| compound | symmetry | system | experiment | method | remark | result |
|---|---|---|---|---|---|---|
| stishovite (silicon dioxide) | P42/mnm, #136 | - | volume = 7.75 Å³/atom (diffraction) | BKS (force field) | - | average volume per atom 8 Å³/atom |
| Ag1 Cl6 Rh1 Tl2 | Fm-3m, #225 | - | - | optB86b-vdW | - | electron effective mass m* 0.40 m₀ |
| gamma-titanium monoaluminide | P4/mmm, #123 | -0.5% uniaxial strain along [001] | unstrained TiAl (phase not stated): band gap = 0 eV (metallic, no gap) | HSE06 hybrid DFT | - | computed band-gap energy 0.0 eV |
| Nb7Pb | I4/mmm | - | - | MS2 | - | average volume per atom 19 Å³/atom |
| O1 Sc3 | P6322, #182 | - | - | MS0 | - | ΔEf -1.5 eV atom⁻¹ |
| As1 Cu3 S4 | I-42m, #121 | at 4.5 GPa | As1 Cu3 S4 (I-42m) at ambient pressure: band gap = 1.2 eV | HSE06 hybrid DFT | - | computed band-gap energy 0.9 eV |
| Ga1 Mn3 Se8 V1 | R3m, #160 | +0.5% biaxial strain in the (0001) plane | - | DFT (PBEsol) | doubtful | lattice parameter a 7.172 angstrom; length of lattice vector c 16.84 angstrom; density 6.090 g/cm3; average nearest-neighbor distance ⟨dNN⟩ 2.391 angstrom; shortest Mn nearest-neighbour distance 2.382 angstrom; distance from Mn to its farthest first-shell neighbor 2.867 angstrom |
| ordered IrRhZnAl0.75Ga0.25 | P-42m, #111 | - | - | r2SCAN meta-GGA | - | average volume per atom 13 Å³/atom |
| Fe4 Ta1 Zn1 | F-43m, #216 | - | - | PBEsol+DMFT | - | largest long-lived d-shell local moment in the paramagnetic state 0.990 μB; largest instantaneous d-shell magnetic moment 1.997 μB; quasiparticle mass enhancement 2.401 |
| Ba3 O9 Te2 | R-3m, #166 | - | - | HSE06 hybrid DFT | - | bulk modulus B0 99 GPa |
| C18H12CuS12 | P-1 | -0.75% biaxial strain in the (010) plane | unstrained C18H12CuS12 (P-1): volume = 12.90 Å³/atom (293 K, diffraction) | HSE06+D3(BJ) | - | average volume per atom 12 Å³/atom |
| Co1 Ir1 Si2 Ta2 | P-4m2, #115 | - | - | optB88-vdW | - | computed band-gap energy 0.9 eV |
| α-ThSi2-type lanthanum disilicide | I41/amd, #141 | - | - | PET-MAD-S 1.6 (machine-learned potential) | - | average volume per atom 22 Å³/atom |
| BiSbSe2Te | P3m1 | - | - | HSE06+D3(BJ) | - | average volume per atom 28 Å³/atom |
| Al1 Mo6 Nb1 | P4/mmm, #123 | - | - | PET-OMat-S (machine-learned potential) | - | G_Hill 74.01 GPa; E_Hill 198.7 GPa; elastic stiffness coefficient c11 313.1 GPa; elastic stiffness coefficient c12 156.9 GPa; elastic stiffness coefficient c13 161.1 GPa; elastic stiffness coefficient c33 305.3 GPa |
| Fe15 Pd1 | Pm-3m, #221 | - | - | r2SCAN meta-GGA | - | average volume per atom 12 Å³/atom |